BaNpO3 (Pm-3m): theory against experiment

Lattice constant a: calculated: PBEsol 4.366 Å | expt.: 4.384 Å; 4.357 Å (cubic perovskite)